First-principles data

Ti$_{2}$Zr$_{3}$Zn (space group P4/mmm) | DFT-HSE06 | lowest optical phonon at the zone centre (negative if imaginary) 89.92 cm⁻¹
FeMnCo$_{2}$ (space group P4/mmm) | PBEsol+SOC (remark: doubtful: it includes the strain energy of another functional's geometry) | energy of mixing from CoFe and CoMn in the Pm-3m structure -6.126 meV/atom
Ba4PbO5 (space group I4) | DFT-PBEsol | mean electron mass 0.70 electron masses
θ-Al$_{2}$O$_{3}$ (space group C2/m) | DFT-r2SCAN | density 3.616 g/cm³ | mean distance to the nearest neighbour 1.786 Å | lattice constant a 11.81 Å | lattice constant b 2.909 Å | lattice constant c 5.620 Å | β of the conventional cell 104.1 ° [expt.: density 3.56 g/cm³ (θ, monoclinic), a = 11.854, b = 2.904, c = 5.622 Å (neutron powder diffraction, on the paper's own axes)]
ordered Ga$_{0.4}$Al$_{0.6}$As$_{0.8}$Sb$_{0.2}$ (space group R3m) | HISS | calculated smallest direct gap 1.345 eV
ordered Al$_{0.5}$Ga$_{0.5}$Sb (space group P3m1), 3 + 3 superlattice | DFT-r2SCAN | mean lattice thermal conductivity at 300 K 33.91 W/(m K) | lattice thermal conductivity across the c axis at 300 K 38.21 W/(m K) | lattice thermal conductivity along the c axis at 300 K 25.32 W/(m K) | mean lattice thermal conductivity at 300 K with a single isotope of each element 34.63 W/(m K)
CuAgTiZr (space group P4mm) | BEEF-vdW | calculated band gap 0.00 eV
ZnPt$_{2}$Sc (space group I4/mmm) | DFT (LDA) | volume 14.9 Å³ per atom
scheelite-type WBaO$_{4}$, +3% biaxial strain in the (001) plane, other dimensions held | DFT-PBEsol | lowest optical phonon at the zone centre (negative if imaginary) 62.90 cm⁻¹ | mean electronic relative permittivity 3.406 | long-wavelength refractive index (mean over directions) 1.845 | birefringence (extraordinary less ordinary index) 0.002 [expt.: unstrained WBaO4 (tetragonal, I41/a): refractive index 1.84 (at 1064 nm)]
CaSr$_{2}$SSe$_{2}$ (space group C2/c) | rev-vdW-DF2 | hole mass (harmonic mean over directions) 0.483 m_e
ZnAu$_{2}$Ba$_{2}$ (space group Immm), on the lattice of Ba2Rh2Zn | DFT-r2SCAN | resistivity at 300 K 42.4 μΩ cm
Rh2O3(II)-type Ga$_{2}$O$_{3}$, +1% biaxial strain in the (010) plane | DFT-r2SCAN | energy relative to the unstrained cell 2.464 meV/atom | mean in-plane stress, positive in tension 4.131 GPa
NiCoV$_{10}$ (space group C2/m) | HSEsol | calculated band gap 0.00 eV
Al$_{2}$Te$_{3}$ (space group Cc) | DFT-HSE06 | calculated smallest direct gap 2.324 eV [expt.: Al2Te3 (hexagonal, P63mc): band gap 2.3 eV]
RhKTe$_{2}$ (space group P$\bar{3}$m1) | PET-MAD-S 1.6 (machine-learned potential) | elastic constant C44 22.26 GPa | Poisson's ratio (Hill average) 0.276 | longitudinal speed of sound in a polycrystal 3.579 km/s | transverse speed of sound in a polycrystal 1.990 km/s | elastic Debye temperature 217.3 K
A15 IrMo$_{3}$ | r2SCAN-L | volume 15.5 Å³ per atom
Ca3YLu2Ni6 (space group Cmmm), on the lattice of Ca3YLu2Rh6 | HSE12 | calculated band gap 0.00 eV
Ge$_{2}$TeSe$_{6}$ (space group C2/m), on the lattice of Sn2TeSe6 | rVV10 (remark: without LO-TO splitting) | top optical phonon 223 cm⁻¹
GaRuMg (space group I4mm) | DFT-r2SCAN (remark: without LO-TO splitting) | top optical phonon 323 cm⁻¹
ordered Cs$_{2}$Te$_{0.5}$Se$_{0.5}$S$_{2}$ (space group Cm) | DFT-r2SCAN | density 3.933 g/cm³ | mean distance to the nearest neighbour 2.812 Å | lattice constant a 11.31 Å | lattice constant b 7.842 Å | lattice constant c 8.249 Å | β of the conventional cell 90.63 °
As$_{2}$S$_{3}$ (space group Pnma) | rVV10 | lattice constant a 11.38 Å | lattice constant b 3.630 Å | lattice constant c 10.97 Å | density 3.606 g/cm³ | mean distance to the nearest neighbour 2.337 Å [expt.: As2S3 (orpiment, P21/c): density 3.48 g/cm³]
CsLiSeO4 (space group F-43m) | SevenNet-l3i5 (machine-learned potential) | shear modulus (Hill average) 13.30 GPa | Young's modulus (Hill average) 35.03 GPa | elastic constant C11 41.69 GPa | elastic constant C12 27.02 GPa | elastic constant C44 19.79 GPa | Poisson's ratio (Hill average) 0.317
Pt7Te (space group Fm-3m) | HSE12 | density of states within about 0.2 eV of the Fermi level 0.864 states/eV per atom
Ta4SnC2P (space group P-6m2) | optB88-vdW | volume 14.8 Å³ per atom